Computed values

Within HSE06, K2TeCl4I2 in No. 139 (remark: doubtful: it includes the strain energy of another functional's geometry) is found to have a formation energy from the elements of -1.12 eV/atom. AgMg2CaSi in No. 107 was studied in SevenNet-0 (machine-learned potential), where its volume per atom equals 22.7 Å³ per atom. CdBe3Se2Te2 in R3m was studied in MACE-MPA-0 (machine-learned potential), where its GH equals 28.71 GPa, its VRH-averaged elastic modulus E equals 74.45 GPa, its elastic stiffness coefficient c11 equals 103.8 GPa, its elastic stiffness coefficient c12 equals 40.52 GPa, its elastic stiffness coefficient c13 equals 34.48 GPa and its elastic stiffness coefficient c33 equals 123.0 GPa. AgIn8 in I4/mmm was studied in r2SCAN, where its DOS near EF (about ±0.2 eV) equals 0.422 states/eV per atom. W2ReS6 in P-6m2 was studied in r2SCAN+D3(BJ), where its formation energy from the elements equals -0.79 eV/atom. Within HISS, Ag6Au2Mn in No. 2 (-1% [100] uniaxial strain) is found to have a calculated band-gap energy of 0.00 eV. Within optB88-vdW+SOC, Al4Ir3RhCo2 in Amm2 is found to have a DOS near EF (about ±0.2 eV) of 0.656 states/eV per atom. Within r2SCAN, TaPdF6 in No. 225 is found to have a volume per atom of 19.8 Å³ per atom. Within LDA, K3NaAg2SbBi in No. 1 is found to have a calculated band-gap energy of 0.75 eV. When NiTiO3 (R-3) is measured, the saturation moment per atom is 0.446 μB (in a saturating field, 1.5 K, pulsed-field magnetisation). NiTiO3 (nickel titanate) in No. 146 was studied in vdW-DF2, where its magnetic moment equals 0.40 μ_B/atom. When CuRbC2 (P4/mmm) is measured, the volume is 24.47 Å³/atom (diffraction). CuRbC2 in No. 123 was studied in PBEsol, where its volume per atom equals 24.2 Å³ per atom. Within r2SCAN+D3(BJ)-ATM, C14H4Se12 in No. 2 is found to have a reciprocal of the direction-averaged inverse hole effective mass of 1.340 m_0. Within r2SCAN, SnZn8Sr4GeSi6 in No. 121 (P = 2.5 GPa) is found to have a volume per atom of 19.2 Å³ per atom. Within PET-OMat-S (machine-learned potential), PtNi5Ru4 in No. 38 (remark: without LO-TO splitting) is found to have an ω_max(Γ) of 250 cm⁻¹. Within HSE06, Ba3As2O8 in No. 166 (constrained to the Ba3Nb2O8 lattice) is found to have a mean nearest-neighbour (NN) spacing of 1.916 angstrom and a mean distance d_avg of the 4 nearest atoms from the As site of 1.707 angstrom. Within MACE-MPA-0 (machine-learned potential), BaCuNiF6 in C2 is found to have a GH of 20.41 GPa, a VRH-averaged elastic modulus E of 53.76 GPa, a polycrystalline Poisson's ratio ν (Hill average) of 0.317, a longitudinal sound velocity vl (polycrystalline) of 4.232 km s⁻¹, a S-wave velocity of the polycrystalline material of 2.192 km s⁻¹ and a θD from elastic constants of 288.5 K. Within BEEF-vdW, IrV5 in No. 65 (P = 8 GPa) is found to have a volume per atom of 13.0 Å³ per atom. Within PBEsol, Be2Mg3Se2Te3 in R3m is found to have a volume per atom of 26.0 Å³ per atom. GaWF6 in No. 216 was studied in PBEsol, where its DOS near EF (about ±0.2 eV) equals 1.743 states/eV per atom. Within DD-r2SCANH, Ba2GeSe4 in No. 11 is found to have a calculated lowest direct band-gap energy E_dir of 2.838 eV. Within Stillinger-Weber (force field), HgCdS2 in No. 33 (+1.5% equibiaxial strain in (001)) is found to have a volume per atom of 25.5 Å³ per atom. Within PBEsol, CoMoGe in No. 62 is found to have a volume per atom of 13.0 Å³ per atom. Within HSE06, Ge7S5Se2 in No. 12 (remark: doubtful: it includes the strain energy of another functional's geometry) is found to have a formation energy from the elements of -0.12 eV/atom. In experiments on SiC (R3m), the volume is 10.35 Å³/atom (diffraction). 21H-SiC in P3m1 was studied in Vashishta (force field), where its volume per atom equals 10.3 Å³ per atom. Within PBEsol, orthorhombic Ni3Ta (+1% [100] uniaxial strain) is found to have a DOS near EF (about ±0.2 eV) of 0.614 states/eV per atom, a strain energy Es of 1.121 meV atom⁻¹ and a longitudinal stress in uniaxial tension (+) or compression (−) of 3.090 GPa. Sr2AsI in R-3m was studied in rev-vdW-DF2, where its θD from elastic constants equals 206.4 K. Experimentally, Ne (Fm-3m) has a band gap of 21.58 eV (at an unstated temperature, by optical transmission, on a film). Ne in Fm-3m was studied in vdW-DF3-opt2, where its calculated lowest direct band-gap energy E_dir equals 11.61 eV. Al2LuYO6 in No. 164 (-1% [1-100] uniaxial strain) was studied in TASK, where its reciprocal of the direction-averaged inverse hole effective mass equals 1.293 m_0. Within PBEsol, Bi4In2Ba3 in No. 12 is found to have a volume per atom of 37.2 Å³ per atom. IrRu2Ti3 in No. 123 was studied in r2SCAN, where its volume per atom equals 14.6 Å³ per atom. In experiments on unstrained Cu2GeSe3 (Cc), the volume is 21.48 Å³/atom (293 K, diffraction). Cu2GeSe3 (copper germanium selenide) in No. 36 (-1.5% equibiaxial strain in (010)) was studied in PBEsol, where its volume per atom equals 20.9 Å³ per atom. Within r2SCAN+D3(BJ), AsAt3 in No. 148 (remark: doubtful) is found to have an electron band mass of 0.31 m_0.